formula; symmetry; system; experiment; functional; remark; result
Ba2AuCuAs2; P-6m2; at 4 GPa; -; DFT-PBEsol; -; DOS within ~0.2 eV of E_F 0.128 states/eV per atom
ScSbSTe2; Cm; -; -; DFT (LDA); -; DOS within ~0.2 eV of E_F 0.229 states/eV per atom
lead indium aluminum fluoride PbInAlF6; P312; -; -; vdW-DF-C09; -; minimum optical phonon frequency ω_min at the Γ point (imaginary modes negative) -76.78 cm-1
Zr2PbB; R-3m; on the lattice of Zr2GaB; -; TASK; -; DOS within ~0.2 eV of E_F 0.297 states/eV per atom
rhodium cobalt arsenide Rh2CoAs; I4/mmm; -; -; DFT-PBEsol; -; volume 12.9 Å^3/atom
Ge3Bi2Se6; R3m; pressurized to 0.5 GPa; -; v2-sregTM; -; calculated band gap 0.00 eV
magnesium cadmium zinc telluride MgCdZn2Te4; Amm2; -; -; DFT-PBEsol; -; directionally averaged hole effective mass (harmonic mean) 0.216 m₀
rubidium potassium mercury antimonide RbKHgSb; P6_3mc; -; -; PET-OMAD-S (machine-learned potential); -; B_0 15 GPa
sodium gallium bromide Na4GaBr5; C2/m; -; -; DFT-HSE06; -; calculated minimum direct energy gap 4.501 eV
fergusonite LuNbO4; -; +4.5% biaxial strain parallel to (001), zero out-of-plane strain; -; DFT-PBEsol; -; "median optical excitation energy 7.812 eV; ΔE vs. the undeformed cell 41.28 meV per atom; average in-plane stress (σ_xx + σ_yy)/2 (tensile > 0) 11.38 GPa"
double perovskite Ca3WO6; -; uniaxial strain ε = +1.2% along [100]; unstrained Ca3WO6 (P21/c): volume 12.91 Å³/atom (diffraction); DFT-r2SCAN; -; volume 13.0 Å^3/atom
niobium cobalt nickel silicide NbCo2NiSi5; P3m1; -; -; DFT-r2SCAN; -; E_f -0.43 eV atom⁻¹
zinc niobium vanadium oxide ZnNbVO6; Cm; uniaxial strain ε = +2% along [100]; -; DFT (LDA); -; calculated minimum direct energy gap 2.515 eV
copper iron aluminum oxide Cu2FeAlO4; P-31m; -; -; DFT-PBEsol; doubtful; volume 9.8 Å^3/atom
Sr-Mg-Hg compound SrMg2Hg2; I4/mmm; -; -; DFT-r2SCAN; -; E_f -0.40 eV atom⁻¹
chromium fluoride CrF6; R-3; pressurized to 2 GPa; -; r²SCAN50; -; calculated minimum direct energy gap 6.080 eV
Mo-Pt compound MoPt5; P4/mmm; same cell size and shape as CrPt5; -; optB86b-vdW; -; DOS within ~0.2 eV of E_F 1.142 states/eV per atom
SrNa2SiTe4; I222; -; -; DFT-PBEsol; -; E_f -0.77 eV atom⁻¹
Ta5WRu6; Immm; -; -; SevenNet-l3i5 (machine-learned potential); -; "G_VRH 32.84 GPa; isotropic Young's modulus in the Voigt–Reuss–Hill (VRH) scheme 94.42 GPa; Poisson's ratio (Hill) 0.438; longitudinal acoustic velocity (polycrystalline average) 4.507 km s⁻¹; polycrystalline transverse sound velocity 1.501 km s⁻¹; Debye temperature from elastic constants 201.4 K"
rhombohedral BiAlO3; -; +2.4% [11-20] uniaxial strain, lateral dimensions fixed; -; MS2; doubtful; directionally averaged hole effective mass (harmonic mean) 2.464 m₀
Pt-Ni compound PtNi5; P-62m; -; -; DFT-PBEsol; -; volume 11.3 Å^3/atom
Mo-Ag-Au compound Mo16AgAu; C2/m; uniaxial strain ε = -1.6% along [100]; -; PET-MAD-S 1.6 (machine-learned potential); -; volume 16.0 Å^3/atom
Nb-Ru-Co compound Nb2RuCo3; R-3m; -; -; DFT-r2SCAN; -; "a-axis length 4.767 Å; cell length c 12.04 Å; density 9.750 g/cm³; ⟨d_NN⟩ 2.530 Å; shortest Nb–neighbor distance in the first coordination shell 2.798 Å; maximum distance from Nb to its first-shell neighbors 2.957 Å"
magnesium mercury telluride Mg4HgTe5; R-3m; pressurized to 2 GPa; -; DFT-r2SCAN; -; DOS within ~0.2 eV of E_F 0.156 states/eV per atom